Crystal; Space group; System; Theory; Remark; Atomic volume [Å^3/atom]; expt.
tetragonal CuInSn; P4₂/mmc; -; PET-OMAD-S (machine-learned potential); -; 21.0; -
orthorhombic Al₅As₄Sb; Imm2; ε_biax = +2.4% in the (001) plane; DFT-r2SCAN; -; 24.7; -
orthorhombic SrMnNiGe₂; F222; F222 ordering; DFT-PBEsol; doubtful; 17.7; -
cubic MgTiFe₄; F4̄3m; uniaxially strained by +0.5% along [111]; r2SCAN+rVV10; doubtful; 13.5; -
Co3RuAg6Cu6; Pm; +1% uniaxial strain along [100]; DFT-r2SCAN; -; 13.9; -
CO2-III; Cmce; -; r2SCAN+D3(BJ); -; 13.6; CO2 (Pa-3): volume 14.82 Å³/atom (150 K, diffraction)
L10 PtFe; P4/mmm; -; EAM (force field); not the ground state; 12.8; volume 13.80 Å³/atom (diffraction)
Zr12ScAl5N6; P-62m; -; DFT-PBEsol; -; 16.3; -